Computed values

When ScPdAg [I4mm] is calculated with GGA-PBEsol, the volume is 17 Å³ per atom. When Hf4Se7S [Pm] is calculated with rVV10, the volume is 26 Å³ per atom. When In3Se4 [C2/m] is calculated with MACE-MPA-0 (machine-learned potential), the volume is 27 Å³ per atom. When RbC [Pnma] is calculated with PET-OMAD-S (machine-learned potential), the volume is 26 Å³ per atom. We ran Stillinger-Weber (force field) on ZnSe [C222] and found that its volume is 22 Å³ per atom. When ZnSe (F-43m) is measured, the volume is 22.76 Å³/atom (diffraction). We ran GGA-PBEsol on Zr3VNi8Ga4 [Pm-3m] and found that its volume is 13 Å³ per atom. When phenacite-type trigermanium tetranitride is calculated with GGA-PBEsol, the volume is 12 Å³ per atom. When LaIrCoO6 [P312] is calculated with r²SCAN, the volume is 13 Å³ per atom. We ran MEAM (force field) on FeCo2Ni4 [Cm] and found that its volume is 11 Å³ per atom. We ran MACE-MPA-0 (machine-learned potential) on CoNiAuAgSn4 [Cm] and found that its volume is 20 Å³ per atom. We ran r²SCAN on CsLu2Br7 [Cmmm] and found that its volume is 35 Å³ per atom. We ran GGA-PBEsol on TaMoSiC3 [Cm] and found that its volume is 12 Å³ per atom.